Calculations on Li2GaPTe (#123) with PET-OMAD-S (machine-learned potential) yield a ΔHf of -0.5 eV per atom.

Calculations on In2GaAlS6 (#146) with r2SCAN yield a ΔHf of -0.8 eV per atom.

Calculations on HfSi2N4 (I-42d) with r2SCAN (remark: doubtful: it includes the strain energy of another functional's geometry) yield a ΔHf of -1.4 eV per atom.

With PET-OMat-S+D3(BJ) (machine-learned potential), we obtain for a freestanding sheet of ordered Hf0.75Ti0.25S2 (#10) (1 ML) a ΔHf of -1.5 eV per atom.

Calculations on Mg2Pt3O8 (#166) with MACE-MPA-0+D3(BJ) (machine-learned potential) yield a ΔHf of -1.3 eV per atom.

With rev-vdW-DF2, we obtain for a freestanding sheet of TaMoO4 (#6) (1 ML) a ΔHf of -2.2 eV per atom.

As measured, NaNbO3 (orthorhombic, Pbcm) has a formation enthalpy of -1287 kJ/mol, or -2.668 eV/atom (298 K). Calculations on tetragonal NaNbO3 (#127) with PBE yield a ΔHf of -2.5 eV per atom.

With PET-OMat-S (machine-learned potential), we obtain for ordered Zn0.25Cd0.75Te (#215) a ΔHf of -0.5 eV per atom.

Experiment gives Ba5Si3 (P4/ncc) a formation enthalpy of -339 kJ/mol, or -0.439 eV per atom (give or take 0.054, by Knudsen effusion). With PBEsol, we obtain for Ba5Si3 (P4/ncc) a ΔHf of -0.4 eV per atom.

In the lab, AlCu (C2/m) shows a formation enthalpy of -9.8 kcal/mol (298 K). Calculations on eta2-AlCu (C2/m) with LDA yield a ΔHf of -0.3 eV per atom.

With SCAN, we obtain for Hf2SnSiO8 (#119) (remark: doubtful: it includes the strain energy of another functional's geometry) a ΔHf of -3.0 eV per atom.

Calculations on ordered In0.5Ga0.5Se (#186) with PBE+D3(BJ) yield a ΔHf of -0.5 eV per atom.